PBE+rVV10L run on ordered Bi₂Te₀.₅S₂.₅, free-standing 2D crystal (remark: doubtful: it includes the strain energy of another functional's geometry) finished: mixing energy relative to isostructural Bi₂Te₃ and Bi₂S₃ sheets = 49.01 meV atom⁻¹
HSE run on GeTiO₃ (space group R3̄), free-standing 2D crystal, 2 layers finished: E_vac − E_CBM = 3.51 eV
GGA-PBEsol run on Ta₂Mo₃C₅ (space group P6̄m2), O_C center (site 3 of 3), 6.67% O finished: average DOS within approximately ±0.4 eV of the Fermi level = 0.371 states/eV per atom
GGA-PBE run on GaAlNAs (space group P3m1), neutral Al_Ga center, 36-atom cell finished: mean outward NN displacement Δr around the defect = -0.027 Å, largest displacement of a host atom = 0.041 Å
PET-MAD-S 1.6 (machine-learned potential) run on ZrTi3Te4P2, neutral Ti vacancy (site 3 of 3) in a sheet, 20-atom cell, from the pure elements finished: energy of formation = 3.71 eV
DFT-LDA run on trilithium antimonide (space group P6₃/mmc), (112̄0) facet, 6.8 Å film finished: surface energy per unit area = 0.70 J m⁻²
AM05 run on ordered In₀.₅Al₀.₅P₀.₅As₀.₅ (space group Cc), neutral Vac_As center, 32-atom cell (remark: doubtful) finished: net μ_spin per cell = 0.323 μB, max. atomic spin moment ms = 0.045 μB
GGA-PBEsol run on Ga2PAs (space group P3m1) finished: volume = 21.8 Å³ per atom
GGA-PBEsol run on YRu2P2 (space group I4/mmm), (100) surface, 8.0 Å film finished: work function = 4.30 eV
GGA-PBEsol run on ZnCo₂S₄ (space group I4₁/amd) finished: calculated largest gap near EF = 0.527 eV, calculated occupied-unoccupied gap = 0.527 eV
GGA-PBEsol run on TaWN₂ (space group Imm2) finished: average DOS within approximately ±0.2 eV of the Fermi level = 0.351 states/eV per atom, Fermi-surface average of vF = 5.418 10⁵ m/s
GGA-PBEsol run on chalcopyrite AgAlSe2 (space group I-42d), (110) surface, 8.5 Å film (remark: doubtful: it includes the strain energy of another functional's geometry) finished: surface energy per unit area = 0.40 J m⁻²
GGA-PBEsol run on ordered MgSe₀.₂₅S₀.₂₅Te₀.₅ (space group Pm) finished: modulus of rigidity (Hill average) = 13.15 GPa, Young's modulus (Voigt–Reuss–Hill average) = 35.78 GPa, maximum zone-centre vibrational frequency of the computational cell = 323.4 1/cm, mixing enthalpy with respect to Pmn21 Mg₂SeTe and Pmn21 Mg₂STe = 1.528 meV atom⁻¹, polycrystalline Poisson's ratio ν (Hill average) = 0.360, longitudinal sound speed in the polycrystalline material = 4.216 km s⁻¹
r²SCAN+D3(BJ)-ATM run on ordered SnSi₁.₅Ge₀.₅C₂ (space group Cm), N_C center (site 3 of 4), 1 in 12 (remark: doubtful: it includes the strain energy of another functional's geometry) finished: substitutional energy = 0.23 eV
GGA-PBEsol run on LaPd₂Sb₂ (space group P4/nmm) finished: a-axis lattice constant = 4.627 Å, length of lattice vector c = 10.40 Å, ρ = 8.877 g/cm³, mean nearest-neighbour (NN) spacing = 2.779 Å, closest atom–atom distance = 2.578 Å; vs lab value: a = 4.568, c = 10.266 Å (polycrystal)
GGA-PBEsol run on hexagonal ferrous telluride, (112̄0) facet, 4.0 Å film finished: work function = 4.36 eV; vs lab value: FeTe (P4/nmm): work function = 4.43 eV (film, 10 layers, (001) face, UPS)
GGA-PBEsol run on Pd2SnGe (space group Pmn21), (100) surface, 3.6 Å film (remark: doubtful) finished: average DOS within approximately ±0.2 eV of the Fermi level = 0.755 states/eV per atom
SevenNet-l3i5 (machine-learned potential) run on AgInTe2 (space group I-42d) finished: modulus of rigidity (Hill average) = 11.89 GPa, Young's modulus (Voigt–Reuss–Hill average) = 32.04 GPa, c11 = 44.66 GPa, c12 = 29.87 GPa, c13 = 30.30 GPa, c33 = 45.14 GPa
GGA-PBE run on CoCu (space group P2/m), (001) facet, 22.3 Å film finished: average DOS within approximately ±0.2 eV of the Fermi level = 0.938 states/eV per atom, electron spin polarization in an energy window around EF = -64.24 %, max. atomic spin moment ms = 1.671 μB
PET-OMAD-S (machine-learned potential) run on ordered Sn₀.₅Si₀.₅Ge₂N₄ (space group Pm) finished: bulk modulus = 136 GPa
GGA-PBE run on In₃P₂Sb (space group P3m1), neutral Vac_Sb center, 24-atom cell finished: calculated occupied-unoccupied gap = 0.000 eV
DFT-LDA run on ordered Hf₀.₅Ti₀.₅SeTe (space group Pm), free-standing 2D crystal, 1 layer finished: average DOS within approximately ±0.2 eV of the Fermi level = 0.345 states/eV per atom
GGA-PBEsol run on molybdenum monophosphide (space group P6₃/mmc), (101̄0) facet, 5.5 Å film finished: work function = 4.81 eV
GGA-PBEsol run on ordered Mg₀.₇₅Zn₀.₂₅O (space group Pmmm) finished: a-axis lattice constant = 2.993 Å, b-axis lattice constant = 4.225 Å, length of lattice vector c = 5.974 Å, ρ = 4.446 g/cm³, mean nearest-neighbour (NN) spacing = 2.105 Å, mean interatomic distance between magnesium and its 6 nearest neighbouring atoms = 2.109 Å